First-principles data

sX-LDA predicts that a (101̄0)-oriented SrTe surface (P6₃/mmc) (d_slab = 11.9 Å) has a calculated smallest direct gap of 2.194 eV. Measurements on bulk SrTe (Fm-3m) find a smallest direct gap of 3.6 eV (optical spectroscopy).
HSE gives MgO (Fm-3m) a volume of 9.3 Å³ per atom. In the lab, it shows a volume of 9.31 Å³/atom (296 K, diffraction).
HSE predicts that a neutral Nb-on-Mo antisite defect in Nb₂WMo (F4̄3m) (32-atom cell, μi = μi(pure element)) (remark: doubtful: it includes the strain energy of another functional's geometry) has a formation energy of 0.11 eV.
GGA-PBEsol gives N incorporated on the O sublattice (site 2 of 3) in Y₄S₃O₄ (Amm2) (1/12 substitution) a substitution energy of 5.63 eV.
r²SCAN predicts that S substituting for Cl in a sheet of TlOCl (1 in 8) has a substitution energy of 2.35 eV.
HSE gives a (010)-oriented Ca₂NiCuSn₄ surface (Amm2) (d_slab = 4.4 Å) a density of states within about 0.2 eV of the Fermi level of 0.278 states/eV per atom.
HSE predicts that La substituting for Sr in SrAuSbSe3 (P21/m) (1 in 4) (remark: doubtful: it includes the strain energy of another functional's geometry) has a substitution energy of -0.62 eV.
MS-PBEl predicts that the (100) surface of Pt2SnBi (Pmmn) (8.4 Å film) (remark: doubtful: it includes the strain energy of another functional's geometry) has a surface energy of 0.91 J/m².
HSE gives Mg₃Se₂Te (Cc) a calculated widest gap near the Fermi level of 3.200 eV and a calculated gap between filled and empty levels of 3.200 eV.
PET-MAD-S 1.6 (machine-learned potential) gives a (110)-oriented CaMgLaAg surface (P4mm) (d_slab = 5.3 Å) a surface energy of 0.70 J/m².
GGA-PBEsol predicts that a (010)-oriented SrPtIn surface (Pnma) (d_slab = 4.5 Å) (remark: doubtful) has a density of states within about 0.2 eV of the Fermi level of 0.372 states/eV per atom.
GGA-PBEsol gives CrPd₆In (Pmmm) a density of states within about 0.4 eV of the Fermi level of 0.934 states/eV per atom and a largest spin moment on one atom of 2.790 μB.
HISS gives a 2D sheet of GeAsSe (C2/m) (3L) a calculated smallest direct gap of 1.710 eV.
r²SCAN predicts that La₂Ni₄InGa₃ (P4̄m2) has a lattice constant a of 4.310 Å and a lattice constant c of 9.741 Å.
GGA-PBEsol gives Ti incorporated on the Si sublattice (site 2 of 3) in orthorhombic BaSi₂ (Pnma) (1/16 substitution) (remark: doubtful: the moment doesn't fit the electron count, so bands are partly filled on this k-mesh) a net spin moment of the cell of 1.5 μB and a largest spin moment on one atom of 0.836 μB.
GGA-PBEsol gives Cd₂SnO₄ (C2/m) a hole mass (harmonic mean over directions) of 1.347 m_e, a shear modulus (Hill average) of 31.84 GPa, a Young's modulus (Hill average) of 84.51 GPa, a Poisson's ratio (Hill average) of 0.327 and a longitudinal speed of sound in a polycrystal of 4.141 km/s.
r2SCAN+D4 predicts that the (100) surface of NaBeP (P4/nmm) (13.1 Å film) has an ionization potential of 3.80 eV.
GGA-PBEsol gives a (101̄0)-oriented La₃Ir₂PtSn₃ surface (P6̄2m) (d_slab = 13.0 Å) a density of states within about 0.2 eV of the Fermi level of 0.592 states/eV per atom.
EAM (force field) gives Co₂Ni₃Cu₂ (Cm) a transverse speed of sound in a polycrystal of 2.866 km/s and an elastic Debye temperature of 425.9 K.
DFT-LDA gives I incorporated on the Te sublattice (site 5 of 5) in Be₃Zn₃SeTe₅ (P3m1) (1/15 substitution) (remark: doubtful) a net spin moment of the cell of 0.005 μB and a largest spin moment on one atom of 0.001 μB.
HSE predicts that a (0001)-oriented Pt₃Sn surface (P6₃/mmc) (d_slab = 6.9 Å) has a work function of 5.21 eV.
MACE-MPA-0 (machine-learned potential) predicts that a (010)-oriented SnPtO₄ surface (Cmmm) (d_slab = 13.2 Å) has a surface energy of 0.75 J/m².
r²SCAN predicts that a sheet of SnPt3S8 (P2/m) (1 layer) has an ionization potential of 6.44 eV.
GGA-PBEsol gives a neutral Co-on-Se antisite defect in CoPSe (P2₁3) (48-atom cell, μi = μi(pure element)) a formation energy of 3.38 eV.